Formula & Symmetry & Case & expt. & Method & Remark & Calculated bandgap energy [eV] \\
\hline
C4H4O2 & P21 & +3% biaxial strain in the (001) plane & - & GW (G₀W₀@PBEsol) & - & 6.85 \\
Na$_{4}$MgSi$_{2}$Se$_{6}$ & #5 & uniaxial strain ε = -3% along [100] & unstrained Na4MgSi2Se6 (C2): band gap = 2.85 eV (UV-vis-NIR diffuse reflectance) & HSE06 & - & 3.69 \\
LaRuSi$_{2}$ & #63 & - & - & HSE06 & - & 0.00 \\
LiYbTe$_{2}$ & #74 & - & - & HSE06 & 4f levels left out & 1.04 \\
C6H8N2O2 & P21/c & - & - & HSE06+D3(BJ) & - & 3.25 \\
Co$_{3}$PtPd & #160 & ferromagnetic order & - & PBEsol & - & 0.00 \\
Ga$_{3}$B$_{3}$As$_{4}$Bi$_{2}$ & #156 & - & - & HSE06 & - & 0.00 \\
LiNbRuGe & F-43m & - & - & LDA & - & 0.32 \\
ZnGeO$_{3}$ (zinc metagermanate) & #155 & - & - & PBEsol & - & 1.58 \\
CTe$_{2}$ (carbon ditelluride) & #64 & 6 GPa & - & HSE06+D3(BJ) & - & 0.00 \\
MoSi2-type Cr$_{2}$Al & - & uniaxial strain ε = +2% along [100] & - & HSE06 & - & 0.00 \\
Mo4ReS9Te & Cm & -0.8% biaxial strain in the (001) plane & - & HSE03 & - & 0.00 \\
C$_{10}$H$_{5}$F$_{5}$Fe & #11 & 1 GPa & - & r2SCAN+D3(BJ) & - & 3.25 \\
ordered Ti$_{0.5}$Zr$_{0.5}$SeTe & #12 & in the unit cell of HfZrSe$_{2}$Te$_{2}$ & - & HSE06+D3(BJ) & - & 0.00 \\
RhCu5 & R32 & - & - & HSE06 & - & 0.00 \\
Sr$_{2}$Ni$_{3}$ZnGe$_{4}$ & #115 & - & - & HSE06 & - & 0.00 \\